Simulation summary

| Compound | Space group | System | Method | Remark | Result | measured |
|---|---|---|---|---|---|---|
| Ti6PdPt | Pm-3 | +0.75% biaxial strain in the (110) plane | PET-OMat-S (machine-learned potential) | without LO-TO splitting | highest-frequency Γ mode without LO–TO splitting 315 cm-1 | - |
| InAlPAs | P-4m2 | - | MGGAC | - | calculated bandgap 2.2 eV | - |
| N2 O1 Zr2 | #139 | - | r²SCAN | doubtful: two programs disagree under PBEsol | unit-cell edge length c 11.06 Å | - |
| Al2 O3 | #36 | +3% biaxial strain in the (001) plane | r²SCAN | - | E(ε) − E(0) 18.11 meV atom⁻¹; mean in-plane stress σ∥ (positive = tensile) 7.538 GPa | - |
| Ca1 F6 Mn1 | #166 | on the lattice of SrMnF6 | r²SCAN | - | lowest ω_opt(Γ) (< 0 if imaginary) -89.74 cm-1 | - |
| Mg1 Pb2 S4 Sn1 | #10 | +1.2% uniaxial strain along [100] | GGA-PBEsol | without LO-TO splitting | highest-frequency Γ mode without LO–TO splitting 242 cm-1 | - |
| Cu1 Ni1 V1 | #187 | on the lattice of VPtNi | GGA-PBEsol | doubtful | largest on-site spin moment 0.000 μB | - |
| In1 La1 Se2 | #31 | - | LAK | - | V/N 29 Å³ per atom | - |
| As3 In4 N1 | #156 | at 6 GPa | TM | - | calculated bandgap 0.0 eV | - |
| B6 Mg1 Nb2 | #191 | - | PET-OMat-S (machine-learned potential) | - | polycrystalline shear modulus in the Voigt-Reuss-Hill approximation 190.1 GPa; VRH-averaged elastic modulus E 441.6 GPa; elastic stiffness constant C11 506.9 GPa; elastic stiffness constant C12 54.91 GPa; elastic stiffness constant C13 123.5 GPa; elastic stiffness constant C33 350.8 GPa | - |
| As2 B1 In2 Sb1 | #44 | - | DFT-LDA | - | V/N 24 Å³ per atom | - |
| Ca3 Mg1 O4 | #215 | - | HSE | - | formation energy from the elements -2.7 eV/atom | - |
| V2In | I4/mmm | - | PET-OMat-S (machine-learned potential) | - | formation energy from the elements 0.1 eV/atom | - |
| Cu1 Ir1 Ti1 | #63 | at 5 GPa | LDA (VWN) | - | density of states within about 0.2 eV of the Fermi energy 0.436 states/eV per atom | - |
| Pt4S7Te | R3m | - | optB88-vdW | - | effective mass of electrons 0.35 mₑ | - |
| L12 ZrAl3 | Pm-3m | - | PET-OMAD-S (machine-learned potential) | - | compression modulus 95 GPa | - |
| rock-salt MgSe | Fm-3m | +3.6% shear strain between [110] and [001] | HSE | without LO-TO splitting | highest-frequency Γ mode without LO–TO splitting 182 cm-1 | - |
| Au3 Ca2 Sr1 | #123 | - | MS-B86bl | - | V/N 25 Å³ per atom | - |
| PbHfO3 | R3m | -0.75% biaxial strain in the (0001) plane | HSE | - | lattice strain perpendicular to the (0001) planes 0.616 % | - |
| ordered Mg0.5Zn0.5Te | #115 | -0.75% biaxial strain in the (001) plane | r²SCAN | - | lowest ω_opt(Γ) (< 0 if imaginary) 44.14 cm-1; average electronic part of the relative permittivity 6.236; polarization-averaged long-wavelength refractive index 2.497; linear birefringence (e-ray index minus o-ray index) -0.037 | - |
| YAlWO6 | P312 | - | GGA-PBEsol | - | effective mass of electrons 1.11 mₑ | - |
| In3Al4P7 | R3m | - | PET-OMAD-S (machine-learned potential) | - | formation energy from the elements -0.4 eV/atom | - |
| CaAlF6 | Fm-3m | +0.75% uniaxial strain along [111] | PET-MAD-S 1.6 (machine-learned potential) | - | V/N 16 Å³ per atom | - |
| ZrInZn2 | P4/mmm | - | r²SCAN | doubtful | average Fermi velocity 6.493 10⁵ m/s | - |
| In2 O3 | #12 | +3% uniaxial strain along [100], other dimensions held | HSE | - | average nearest-neighbour interatomic distance 2.142 Å; shortest bond length from In to its first coordination sphere 2.116 Å; d_max from In to its first coordination shell 2.528 Å | - |
| Ca1 Pd2 Ti1 | #123 | - | MACE-MPA-0 (machine-learned potential) | - | elastic stiffness constant C44 32.05 GPa; Poisson's ratio (Voigt–Reuss–Hill average) 0.307; isotropic aggregate VP 4.305 km/s; transverse elastic wave velocity in the polycrystal 2.271 km/s; Debye temperature ΘD from the average sound velocity 284.1 K | - |
| S3 Sb2 | #164 | - | vdW-DF3-opt1 | - | V/N 24 Å³ per atom | S3 Sb2 (Pnma): volume 24.38 Å³/atom (293 K, diffraction) |
| Ca4 Mg1 Sr1 | #123 | - | r²SCAN | - | density of states within about 0.2 eV of the Fermi energy 1.054 states/eV per atom; ħω_p (directional average) 3.800 eV; free-carrier plasma energy in the ab plane 3.971 eV; Drude plasma energy ħω_p along the c axis 3.430 eV; mean ρ0 × λ over crystal directions 16.45 10⁻¹⁶ Ω m²; in-plane ρλ product 15.84 10⁻¹⁶ Ω m² | - |
| CuMoO4-III | - | -4.5% biaxial strain in the (010) plane, other dimensions held | r²SCAN | not the ground state | lowest ω_opt(Γ) (< 0 if imaginary) 123.6 cm-1 | - |
| Ge6 Ta2 Ti1 | #21 | - | r²SCAN | - | calculated bandgap 0.0 eV | - |
| Ga4AsPSb2 | I-4 | +1.5% uniaxial strain along [100] | B3LYP | - | V/N 26 Å³ per atom | - |
| As2 In5 N1 P2 | #160 | -2.4% biaxial strain in the (0001) plane | r²SCAN50 | - | V/N 23 Å³ per atom | - |